Crystal; Space group; Functional; Formation enthalpy [eV atom⁻¹]; measured
Y3HfSb5; P6_3/mcm, no. 193; r2SCAN+rVV10; -1.02; -
Pr2O2S; P-3m1, no. 164; r2SCAN; -3.33; formation enthalpy = -1743 kJ/mol (powder, average of compiled experimental values)